Simulation summary

Crystal, Symmetry, measured, Method, Result
C16H13BrN2O3, Cc, -, r²SCAN+rVV10, convex hull distance ΔE_hull 275 meV per atom; atomisation energy per atom 5.10 eV per atom; mass density 1.72 g cm⁻³
In2La6Ge, P-62m, -, r2SCAN, saturation magnetisation μ_0M_s 0.16 T; DOS spin polarization at EF 77 %
Cr3KO5, C2/m, -, r²SCAN+U, V/N 11.4 Å³/atom
Mg2Pd3Sb2, R3m, -, r2SCAN, Pd 4d PDOS at EF (states/eV/Pd atom) 0.28; Sb 5s PDOS at EF (states/eV/Sb atom) 0.074; Sb 5p PDOS at EF (states/eV/Sb atom) 0.66
Ag3Co(NH3)2(CN)6, C2/c, -, r²SCAN + SOC, valence-band spin-splitting energy 0.00 meV; linear-in-k valence-band spin-splitting parameter 0.00 eV Å; spin splitting of the conduction band 0.00 meV; conduction-band spin-splitting constant α 0.00 eV Å
PtIr5Rh4, C2/m, -, r2SCAN, occupation n_4d per Rh atom 8.2; centroid of the occupied Rh 4d PDOS (EF = 0) -3.19 eV; occupation n_5d per Ir atom 7.8; centroid of the occupied Ir 5d PDOS (EF = 0) -3.88 eV; occupation n_5d per Pt atom 8.8; centroid of the occupied Pt 5d PDOS (EF = 0) -4.05 eV
BiSe2, C2/m, -, HSE06, calculated minimum direct band gap 1.01 eV; bandgap calculated with spin–orbit coupling (SOC) 0.71 eV; calculated direct band gap with SOC 0.95 eV
AuCeSb, P6_3/mmc, -, r²SCAN+rVV10, calculated bandgap energy 0.00 eV
PtPd4Mn3, Cmmm, -, r2SCAN, V/N 14.9 Å³/atom
Fe2Co2Ni2GaAl, P-4m2, -, r2SCAN, net magnetic moment μ 1.34 μB/atom
Ga5Zn2Ag4, C2/m, -, r2SCAN, width of the photon-energy range with hyperbolic dispersion 0.00 eV; interband ε2 averaged over 800–2500 nm 66
Pd8Ge2Si, C2/m, -, r2SCAN, Pd 4d PDOS at EF (states/eV/Pd atom) 0.23; Ge 4s PDOS at EF (states/eV/Ge atom) 0.061; Ge 4p PDOS at EF (states/eV/Ge atom) 0.40; Si 3p PDOS at EF (states/eV/Si atom) 0.34
Sn2AgCaS4, P2/m, -, r2SCAN, "unscreened Drude ħω_p 2.73 eV; minimum principal-axis bare plasma energy ħω_p,min 2.43 eV; lowest plasmon frequency 1.17 eV; above-plasmon transparency window width 0.00 eV; solar absorptivity of the opaque material 68 %; luminous transmittance of a 10 nm thick film 52 %"
C16H12O2S, P-1, -, r²SCAN+rVV10 shifted to the HSE06 gap, direct absorption edge (α = 1 μm⁻¹) 3.56 eV; calculated absorption onset energy minus bandgap 0.12 eV; direct absorption edge (α = 10 μm⁻¹) 3.56 eV; direct absorption coefficient at 589 nm 0.00 per μm; limiting efficiency of a 0.5-micrometre-thick solar cell based on the direct absorption spectrum 1.0 %
Heusler InAg2Pr, -, -, r2SCAN, E_f -0.41 eV per atom
ordered W0.5Mo0.5S2, Amm2, "W0.5Mo0.5S2 (alloy, P63/mmc): band gap = 1.4 eV (photoluminescence at ambient conditions)", HSE06, calculated bandgap energy 1.53 eV
Ru4Sc5Ge, P4/mmm, -, r2SCAN, ε1 at 633 nm 2.2; ε2 at 633 nm 14
PtNiMg2, Cmmm, -, r2SCAN, interband imaginary permittivity ε″ at 0.5 eV 31; interband imaginary permittivity ε″ at 0.75 eV 36; interband imaginary permittivity ε″ at 1 eV 33; interband imaginary permittivity ε″ at 1.25 eV 26; interband imaginary permittivity ε″ at 1.5 eV 20; interband imaginary permittivity ε″ at 2 eV 16
TiBr2, P-3m1, -, r²SCAN+U+rVV10, effective mass of conduction electrons within the a–b plane 3.2 m_0
Si, Cm, "Si (phase not stated): band gap = 1.12 eV (indirect, intrinsic)", HSE06, calculated bandgap energy 1.78 eV
Sn4Ru4Ca3, I-43m, -, r2SCAN, abs(CQ) for Ru 42.4 MHz; highest Ru NQR frequency 12.7 MHz; principal EFG component Vzz at the Sn site -20.1 ×10²¹ V/m²; Sn quadrupolar asymmetry parameter ηQ 0.00
RbInHfF6, P-31c, -, r2SCAN, closest Hf–F contact distance 2.00 angstrom; closest In–F contact distance 2.74 angstrom; closest Rb–F contact distance 2.93 angstrom
AuSr2N, Cmcm, -, r2SCAN, stiffness matrix element C44 24.6 GPa; stiffness matrix element C55 22.2 GPa; stiffness matrix element C66 18.1 GPa
C10H23N2O2PS2, P-1, -, r²SCAN+rVV10, average C Bader charge 0.19 e; average H Bader charge 0.07 e; average P Bader charge 3.34 e; average O Bader charge -1.37 e; average N Bader charge -1.45 e; average S Bader charge -0.56 e